{"compound": "TiMoFe", "space_group": "Imma", "method": "SevenNet-0 (machine-learned potential)", "volume [Å^3/atom]": 14.6}
{"compound": "LaCeNi2Bi2", "space_group": "P-4m2", "method": "PET-OMat-S (machine-learned potential)", "volume [Å^3/atom]": 24.7}
{"compound": "vanadium digermanide", "space_group": "P6_222", "system": "biaxial ε_∥ = +2%, (0001) plane", "method": "r2SCAN meta-GGA", "volume [Å^3/atom]": 14.9}
{"compound": "CoPt4Ni3Si4", "space_group": "Pm", "method": "SevenNet-0 (machine-learned potential)", "volume [Å^3/atom]": 12.9}
{"compound": "RhCaRbF6", "space_group": "F-43m", "method": "DFT (PBEsol)", "volume [Å^3/atom]": 13.9}
{"compound": "OsMn2Si", "space_group": "F-43m", "method": "DFT (PBEsol)", "volume [Å^3/atom]": 11.9}
{"compound": "Bi3Ga3Au4", "space_group": "P3m1", "system": "biaxial ε_∥ = +1%, (0001) plane", "method": "MACE-MPA-0 (machine-learned potential)", "volume [Å^3/atom]": 24.3}
{"compound": "Si5Ge6C", "space_group": "P3m1", "system": "+0.75% uniaxial strain along [0001]", "method": "PET-OMat-S (machine-learned potential)", "volume [Å^3/atom]": 20.5}
{"compound": "CdAg2GeS4", "space_group": "I-42m", "method": "PET-MAD-S 1.6 (machine-learned potential)", "volume [Å^3/atom]": 23.0}
{"compound": "CsCl-type RuHf", "system": "ε_[111] = +3%, uniaxial", "method": "BLYP", "volume [Å^3/atom]": 17.9, "measured": "unstrained RuHf (Pm-3m): volume 16.90 Å³/atom (diffraction)"}
{"compound": "Co3Si2", "space_group": "R-3m", "method": "MACE-MPA-0 (machine-learned potential)", "volume [Å^3/atom]": 12.0}
{"compound": "Ti5NbNi6", "space_group": "Immm", "method": "HSE06 hybrid DFT", "volume [Å^3/atom]": 13.3}
{"compound": "NbAg2CuS3Te", "space_group": "Cm", "system": "Cm chemical order, 50% hetero-pairs", "method": "r2SCAN meta-GGA", "volume [Å^3/atom]": 26.1}
{"compound": "FeNaO3", "space_group": "R-3", "method": "HSE06 hybrid DFT", "volume [Å^3/atom]": 11.1}
{"compound": "C14H14N4S6", "space_group": "P-1", "method": "r2SCAN+D3(BJ)", "volume [Å^3/atom]": 11.4}
{"compound": "Na2CsAs", "space_group": "Fm-3m", "method": "DFT-LDA", "volume [Å^3/atom]": 26.7}
{"compound": "Sr3Zn", "space_group": "P4/mmm", "system": "+1% biaxial strain in the (001) plane", "method": "DFT (PBEsol)", "volume [Å^3/atom]": 39.7}
{"compound": "BiInPdNi3", "space_group": "P-6m2", "method": "HSE06 hybrid DFT", "volume [Å^3/atom]": 15.4}
{"compound": "Al4Rh3Ru", "space_group": "P4/mmm", "method": "DFT (PBEsol)", "volume [Å^3/atom]": 13.1}
{"compound": "W3TaS4Se4", "space_group": "Imm2", "method": "GFN1-xTB (tight binding)", "volume [Å^3/atom]": 17.6}
{"compound": "Pd8Zr", "space_group": "I4/mmm", "system": "4 GPa", "method": "GFN1-xTB (tight binding)", "volume [Å^3/atom]": 16.1}
{"compound": "Al3AsSeS2", "space_group": "Cm", "method": "r2SCAN+rVV10", "volume [Å^3/atom]": 20.8}
{"compound": "V4Cu", "space_group": "Fmmm", "system": "at 12 GPa", "method": "HISS", "volume [Å^3/atom]": 12.0}
{"compound": "In2SeS", "space_group": "P-6m2", "system": "+2% biaxial strain in the (0001) plane", "method": "r2SCAN+D3(BJ)", "volume [Å^3/atom]": 28.8}